| Formula | Space group | Case | Theory | Remark | Result | lab value |
|---|---|---|---|---|---|---|
| rocksalt barium sulfide | - | biaxially strained by +0.75% in the (111) plane | PBE | - | directionally averaged hole effective mass (harmonic mean) 0.538 m_0; strain energy per atom 0.862 meV per atom; mean biaxial stress (tension positive) 0.536 GPa | - |
| antifluorite lithium telluride | - | +2.4% strain along [111], no Poisson relaxation | LDA | - | directionally averaged hole effective mass (harmonic mean) 0.459 m_0 | - |
| KSbZn | P6̄m2 | - | PBEsol | - | directionally averaged hole effective mass (harmonic mean) 0.120 m_0 | - |
| half-Heusler ScNiSb | F-43m | +1% biaxial strain in the (111) plane | LDA | doubtful: the gap is so narrow that the bands may be inverted | directionally averaged hole effective mass (harmonic mean) 0.359 m_0 | - |
| AgBaFTe | P4/nmm | - | r2SCAN | - | directionally averaged hole effective mass (harmonic mean) 0.523 m_0 | - |
| rutile MgF2 | P42/mnm | -1% uniaxial strain along [001] | PBEsol | - | directionally averaged hole effective mass (harmonic mean) 2.936 m_0; strain energy per atom 0.787 meV per atom; uniaxial stress σ (positive in tension) -1.645 GPa | - |
| CaMg2Sb2 | P-3m1 | - | PBEsol+D3(BJ) | - | directionally averaged hole effective mass (harmonic mean) 0.212 m_0 | - |
| rutile tin dioxide | - | - | PBEsol | - | directionally averaged hole effective mass (harmonic mean) 1.390 m_0; isotropic shear modulus μ (Hill approximation) 87.13 GPa; E_VRH 226.8 GPa; c11 228.1 GPa; c12 161.6 GPa; c13 142.6 GPa | shear modulus = 101.7 GPa, Young's modulus = 233 GPa, C11 = 261.7 GPa (cassiterite (rutile structure), 298 K), C12 = 177.2 GPa (cassiterite (rutile structure), 298 K), C13 = 155.5 GPa (single crystal) |